Simulation summary

DFT (PBEsol) predicts that Mo4GaSe8 (space group #216) (biaxial ε_∥ = +1.2%, (110) plane) has a magnetic moment per atom of 0.07 μB per atom.
GW (G₀W₀@PBE) gives antifluorite sodium oxide (ε = +2.4% along [111], all other strain components zero) a computed lowest direct bandgap of 3.325 eV.
PET-OMat-S (machine-learned potential) predicts that Mo2CrN3 (space group Cmc21) (+1.2% biaxial strain in the (001) plane) has a mean atomic volume of 9.7 Å³/atom.
DFT (PBEsol) predicts that MgB2ZrO6 (space group #148) (biaxial ε_∥ = -1.5%, (0001) plane) has a computed energy band gap of 4.31 eV.
SevenNet-0 (machine-learned potential) predicts that Bi4AsO4I (space group #12) has a mean atomic volume of 20.6 Å³/atom.
DFT (PBEsol) predicts that CdHgSe2 (space group P3m1) has a unit cell dimension a of 4.324 Å, a length of lattice vector c of 7.055 Å, a mass density of 6.847 g/cc and an average nearest-neighbour interatomic distance of 2.642 Å.
r2SCAN meta-GGA gives Bi2AlFeO6 (space group #146) a largest on-site spin moment of 4.096 μB.
DFT (PBEsol) gives ordered W0.6Mo0.4N (space group #38) a unit cell dimension a of 2.855 Å, a b-axis lattice constant of 2.842 Å, a length of lattice vector c of 24.66 Å, a mass density of 13.50 g/cc, an average nearest-neighbour interatomic distance of 2.165 Å and a distance from nitrogen to the closest atom in its first coordination shell of 2.150 Å.
SevenNet-0 (machine-learned potential) gives CuAl3 (space group #166) a mean atomic volume of 15.2 Å³/atom.
DFT-LDA predicts that ZrTi3N4Cl4 (space group #35) (remark: doubtful: it includes the strain energy of another functional's geometry) has an E_f of -1.91 eV atom⁻¹.
MACE-MPA-0 (machine-learned potential) gives ordered Sn0.625Ge0.375 (space group #215) a Hill-averaged shear modulus G_H of 13.56 GPa, a VRH Young's modulus of 36.69 GPa, an elastic constant C11 of 53.90 GPa, an elastic constant C12 of 35.27 GPa, an elastic constant C44 of 17.45 GPa and an isotropic Poisson ratio (VRH) of 0.353.
DFT (PBE) gives Pt3Zn3Sn2 (space group #6) (+1.6% [010] uniaxial strain) a D(E) averaged from about 0.2 eV below to about 0.2 eV above E_F of 0.425 states/eV per atom, an energy difference ΔE with respect to the unstrained lattice of 0.675 meV per atom and a σ_uniaxial (tensile > 0) of 0.642 GPa.
DFT (PBEsol) predicts that AlSc2Ga3N6 (space group #156) (+1% [0001] uniaxial strain) has a hole effective mass (harmonic mean over directions) of 0.676 m_0, an energy difference ΔE with respect to the unstrained lattice of 1.318 meV per atom and a σ_uniaxial (tensile > 0) of 4.470 GPa.
mBJ gives ordered In0.5Ga1.5O3 (space group #146) (remark: doubtful) a hole effective mass (harmonic mean over directions) of 1.880 m_0.
DFT (PBEsol) predicts that ordered Mg0.75Zn0.25S (space group #221) (biaxial ε_∥ = -0.75%, (001) plane) has a mass density of 3.296 g/cc, an average nearest-neighbour interatomic distance of 2.550 Å, a distance from magnesium to the closest atom in its first coordination shell of 2.550 Å, a maximum distance from Mg to its first-shell neighbors of 2.581 Å and a strain perpendicular to the (001) plane of 0.446 %.
PBE+U predicts that CuFeSe2O8 (space group #12) has a unit cell dimension a of 8.271 Å, a b-axis lattice constant of 5.602 Å, a length of lattice vector c of 6.797 Å and a β (conventional cell) of 92.60 °.
DFT (PBEsol) gives α-beryllium oxide (biaxial ε_∥ = +1%, (0001) plane) a mean atomic volume of 7.0 Å³/atom. In the lab, unstrained BeO (P63mc) shows a volume of 6.90 Å³/atom (diffraction).
r2SCAN meta-GGA predicts that K2ZrWO6 (space group P4/mmm) (at 6 GPa) has a mean atomic volume of 12.9 Å³/atom.
PBE+D3(BJ) gives Hf2ZrSnS8 (space group #10) (biaxial ε_∥ = +3.6%, (001) plane) a computed energy band gap of 0.00 eV.
PET-OMAD-S (machine-learned potential) gives PbGeCSi (space group #156) a lowest Γ-point phonon frequency excluding acoustic modes (imaginary reported as negative) of 48.30 1/cm.
MACE-MPA-0 (machine-learned potential) gives GeIn2Te4 (space group #119) (P = 2 GPa) a mean atomic volume of 29.8 Å³/atom.
PET-OMat-S (machine-learned potential) gives AgAl (space group P-6m2) (+0.8% biaxial strain in the (0001) plane) a mean atomic volume of 17.0 Å³/atom. Experiment gives unstrained AgAl (R-3m) a volume of 17.18 Å³/atom (diffraction).
DFT (PBEsol) gives Ta3VC4 (space group #12) (ordered C2/m structure) a D(E) averaged from about 0.4 eV below to about 0.4 eV above E_F of 0.397 states/eV per atom and a total energy with respect to the P21/m-ordered phase of -2.349 meV per atom.
DFT (PBEsol) predicts that CeAg2Ga2 (space group I4/mmm) has a magnetic moment per atom of 0.12 μB per atom.
DFT-LDA gives ordered Ga0.5Al0.5P (space group #115) (+2% equibiaxial strain in (001), other strain components zero) an energy difference ΔE with respect to the unstrained lattice of 9.562 meV per atom and a direction-averaged in-plane stress σ_ip (positive for tension) of 3.651 GPa.
WC predicts that SiGe (space group P3m1) has a mean atomic volume of 21.4 Å³/atom.
r2SCAN meta-GGA predicts that ordered Sn0.375Ge0.625 (space group #6) (biaxial ε_∥ = -0.5%, (001) plane) has a D(E) averaged from about 0.2 eV below to about 0.2 eV above E_F of 0.083 states/eV per atom, an energy difference ΔE with respect to the unstrained lattice of 0.641 meV per atom and a direction-averaged in-plane stress σ_ip (positive for tension) of -0.614 GPa.
rVV10 predicts that PdSe2 (space group Pa-3) (started as Pbca) has a mean atomic volume of 21.2 Å³/atom. Experiment gives PdSe2 (Pbca) a volume of 21.20 Å³/atom (diffraction).
DFT (PBEsol) predicts that ZrCuGa2 (space group P4/nmm) has a mass density of 7.583 g/cc, an average nearest-neighbour interatomic distance of 2.664 Å, a unit cell dimension a of 3.913 Å, a length of lattice vector c of 8.414 Å and an average distance from the Ga site to its first coordination shell of 2.766 Å.
rev-vdW-DF2 gives boron thiophosphate (space group #23) a mean atomic volume of 21.3 Å³/atom. As measured, it has a volume of 22.15 Å³/atom (diffraction).
PET-OMat-S+D3(BJ) (machine-learned potential) predicts that GaAl6P7 (space group #119) has a Hill-averaged shear modulus G_H of 47.83 GPa, a VRH Young's modulus of 121.2 GPa, an elastic constant C11 of 160.3 GPa, an elastic constant C12 of 35.04 GPa, an elastic constant C13 of 65.25 GPa and an elastic constant C33 of 129.6 GPa.
MACE-MPA-0 (machine-learned potential) predicts that Sn2GeSiO8 (space group #10) has an E_f of -1.96 eV atom⁻¹.